Simulation summary

| Compound | Symmetry | Case | Functional | Result | observed |
|---|---|---|---|---|---|
| Ti3Ni16Ru4P6 | R3m, no. 160 | - | DFT (r2SCAN) | volume 11.8 Å³/atom | - |
| InSBr | Pmmn, no. 59 | - | r²SCAN+rVV10 | hole mass in the heaviest direction 44.56 mₑ; holes' distance to the next band at their edge 0.42 eV; electrons' least distance to the next band, among the states near their edge 0.00 eV; holes' least distance to the next band, among the states near their edge 0.35 eV; mean hole mass within the layers 0.67 mₑ | - |
| Na2Pb5Sn | P4/mmm, no. 123 | - | r²SCAN+rVV10 | energy of formation -0.14 eV/atom | - |
| CsCu2I3 | Cmcm, no. 63 | - | DFT (r2SCAN) | electronic permittivity 4.20 | - |
| Cu4TiTe4 | P-43m, no. 215 | - | hybrid DFT (HSE06) | energy of formation -0.43 eV/atom | - |
| Cd2P2Se6 | P-31m, no. 162 | - | DFT (r2SCAN) | mean electron mass 0.21 m_e | - |
| Ni3CdZn2 | P4/mmm, no. 123 | - | DFT (r2SCAN) | states at Fermi level 0.31 per eV per atom | - |
| LaSBr | P4/nmm, no. 129 | - | DFT (PBE) | calculated band gap 2.70 eV | - |
| HfZrO2Se2 | R3, no. 146 | gap: HSE06 | the Bethe-Salpeter equation (on r²SCAN's bands) | binding energy of the lowest singlet exciton by the Bethe-Salpeter equation 0.167 eV; separation of the lowest singlet from the first that isn't dark 5 meV; height of the lowest singlet exciton above the lowest triplet 15.9 meV | - |
| CaTl2Sn | P4/mmm, no. 123 | - | DFT (r2SCAN) | density 8.49 g/cm³; energy above competing phases 64 meV/atom; cohesive energy 2.69 eV/atom; states at Fermi level 0.54 per eV per atom | - |
| RbBiS2 | R-3m | - | DFT (r2SCAN) | density 5.16 g/cm³; energy above competing phases -44 meV/atom; cohesive energy 3.14 eV/atom | - |
| CaGaGeH | P3m1, no. 156 | - | r²SCAN with spin-orbit coupling | split-off energy of the valence edge in r2SCAN 0.186 eV; spin splitting at the valence edge in r2SCAN 0.000 meV; Rashba coefficient of the valence edge in r2SCAN 0.01 eV Å; spin splitting at the conduction edge in r2SCAN 4 meV; valley splitting of the valence edge in r2SCAN 0.000 meV | - |
| hexagonal LaBr3 | P63/m, no. 176 | - | DD-r²SCANH with spin-orbit coupling | calculated band gap 5.37 eV | band gap 5.9 eV |
| β-NbH | - | - | DFT (r2SCAN) | resistivity at 300 K of a square wire 8 nm wide in r2SCAN 20.9 μΩ cm | - |
| Ba3Mg2Au2Te2 | R-3m, no. 166 | - | r²SCAN+rVV10, for the best-conducting or the mean polarisation | photon energy at which transitions between bands give an ε2 of 1 for the best-conducting or the mean polarisation 0.38 eV; energy of the lowest plasmon for the best-conducting or the mean polarisation 1.82 eV | - |
| ScCr3Se4S2 | P-1, no. 2 | - | DFT (r2SCAN) | largest atomic moment 2.88 μB; magnetisation 0.51 T; lead of parallel spins over the best other order 14 meV per magnetic atom | - |
| SnNbHTe | R3m, no. 160 | - | DFT (r2SCAN) | volume 20.4 Å³/atom | - |
| ThGeTe4 | Cmc21, no. 36 | - | a calculation of effective masses (r²SCAN on HSE06+D3's structure, without spin-orbit coupling) | mean hole mass 1.16 mₑ; density-of-states mass of the electrons 0.35 mₑ; electron mass in the lightest direction 0.29 mₑ; electron mass in the heaviest direction 0.51 mₑ; electrons' distance to the next band at their edge 0.19 eV; density-of-states mass of the holes 1.66 mₑ | - |
| Ba2LaNbO6 | P21/c, no. 14 | - | hybrid DFT (HSE06) | calculated least direct gap 4.68 eV | - |
| ThRhIn5 | P4/mmm, no. 123 | - | r²SCAN+rVV10 | net moment 0.00 μB/atom | - |
| KBiTeS | R3m, no. 160 | - | hybrid DFT (HSE06) | calculated band gap 2.06 eV | - |
| Ca2SnSbI5 | P3m1, no. 156 | - | r²SCAN+rVV10 | net moment 0.00 μB/atom | - |
| Cs2PdSe2 | Immm, no. 71 | - | DD-r²SCANH with spin-orbit coupling | excess of the least direct gap over the band gap by DD-r2SCANH 0.49 eV | - |
| CaGe(BO3)2 | R-3 | - | hybrid DFT (HSE06) | calculated band gap 6.70 eV | - |